Computed values

With r2SCAN meta-GGA, we obtain for MnAu5Zn2 (Pbam) an a of 5.643 Å, a b of 11.24 Å and a c of 4.128 Å.
With r2SCAN+rVV10, we obtain for the (110) FeTaTi2 surface (No. 123) (10.5 Å film) a work function Φ of 4.5 eV.
With r2SCAN meta-GGA, we obtain for the point defect As_Te in Hg3CdSe3Te (No. 160) (1 in 4) an a of 8.812 Å, a c of 10.83 Å, an average distance from the impurity site to the 4 nearest atoms of 2.564 Å and a change in cell volume per atom of -1.611 %.
Calculations on the (100) surface of CrRu3 (Pmmn) (8.4 Å film) with r2SCAN meta-GGA yield a work function Φ of 4.7 eV.
Calculations on the (010) surface of Na2TiNi2S4 (C2/m) (7.0 Å film) with HSE06 hybrid DFT (remark: doubtful) yield a calculated direct band gap of 0.208 eV.
With DFT (PBEsol), we obtain for the (001) surface of Au6Ag5In (Immm) (12.2 Å film) a surface energy per unit area of 1.2 J m⁻².
Calculations on Os2FeZrB2 (No. 65) with MS-B86bl (remark: doubtful: the cell and its end members may not have kept one structure) yield an enthalpy of mixing ΔH_mix from the P6/mmm end members ZrFe3B2 and ZrOs3B2 of -39.60 meV per atom.
With r2SCAN meta-GGA, we obtain for the (110) AlGa4Ni5 surface (No. 123) (8.2 Å film) a work function Φ of 4.8 eV.
With r2SCAN meta-GGA, we obtain for PdAg2ScIn2 (No. 139) a theoretical density of 8.556 g/cm³, a mean nearest-neighbour distance of 2.908 Å, an a of 4.983 Å, a c of 18.66 Å, a Pd–neighbour distance averaged over the 8 closest atoms of 2.914 Å and an Ag–neighbour distance averaged over the 8 closest atoms of 2.944 Å.
Calculations on the (11-20) CuMg2Ca2 surface (No. 166) (5.2 Å film) with HSE06 hybrid DFT (remark: doubtful: it includes the strain energy of another functional's geometry) yield a surface energy per unit area of 0.6 J m⁻².
With BEEF-vdW, we obtain for a neutral Mo vacancy in Ti5MoCu2 (I4/mmm) (32-atom cell, from the pure elements) (remark: doubtful: it includes the strain energy of another functional's geometry) an E_form of 2.5 eV.
With HSEsol, we obtain for Zn2Cd2SeTe3 (No. 156) a calculated widest DOS gap near the Fermi level EF of 1.023 eV and a calculated energy gap between occupied and unoccupied states of 1.023 eV.
Calculations on the (001) distrontium silicate surface (No. 70) (12.9 Å film) with DFT (PBEsol) yield a VBM depth below vacuum of 5.8 eV.
Calculations on Pb2Ga3Zn6Sr3Ge (No. 42) with DFT-LDA (remark: doubtful: it includes the strain energy of another functional's geometry) yield an enthalpy of mixing ΔH_mix from the I4mm end members SrZn2GaGe and SrZn2GaPb of 1.031 meV per atom.
Calculations on the (11-20) Mg2SrP2 surface (No. 164) (10.7 Å film) with HSE12s yield a conduction band minimum below the vacuum level of 2.7 eV.
With DFT (PBEsol), we obtain for Ga2Ti6C (No. 225) a D(E) averaged from about 0.4 eV below to about 0.4 eV above EF of 1.075 states/eV per atom, a spin polarization near EF of -2.49 % and a maximum site-projected spin moment of 0.156 μ_B.
With SevenNet-0 (machine-learned potential), we obtain for the neutral point defect V_Zn in ZnSc3O (No. 221) (40-atom cell, from the pure elements) an E_form of 1.6 eV.
Calculations on the neutral point defect V_Pt in PtTa4 (No. 87) (25-atom cell, Ta-rich) with DFT (PBEsol) yield an E_form of 2.7 eV.
Calculations on V2Ru3Ge2 (R3m) with DFT (PBEsol) yield a D(E) averaged from about 0.2 eV below to about 0.2 eV above EF of 0.186 states/eV per atom, a VRH shear modulus G of 85.30 GPa, a VRH Young's modulus of 227.9 GPa, a C11 of 362.7 GPa, a C12 of 178.1 GPa and a C13 of 162.5 GPa.
With r2SCAN meta-GGA, we obtain for AlGaNiRu (No. 47) an a of 3.029 Å, a b of 4.070 Å and a c of 4.092 Å.
Calculations on Ru substituting for Rh (4-fold site) in Sr2Rh3AgSb4 (P-4m2) (16.7% Ru) with HSE06 hybrid DFT (remark: doubtful) yield a M_tot per cell of 1.396 μ_B.
With DFT-LDA, we obtain for the neutral point defect V_O (site 1 of 3) in CdMg2O3 (No. 9) (36-atom cell, from the pure elements) (remark: doubtful: it includes the strain energy of another functional's geometry) an E_form of 4.3 eV.
Calculations on the (100) InPt2La2 surface (No. 127) (7.8 Å film) with DFT (PBEsol) yield a calculated energy gap of 0.0 eV.
With WC, we obtain for L10 PtCo a D(E) averaged from about 0.4 eV below to about 0.4 eV above EF of 1.185 states/eV per atom, a spin polarization near EF of -56.70 % and a maximum site-projected spin moment of 1.922 μ_B. Experiment gives it an ordered moment of 1.7 μB (for Co, on a powder).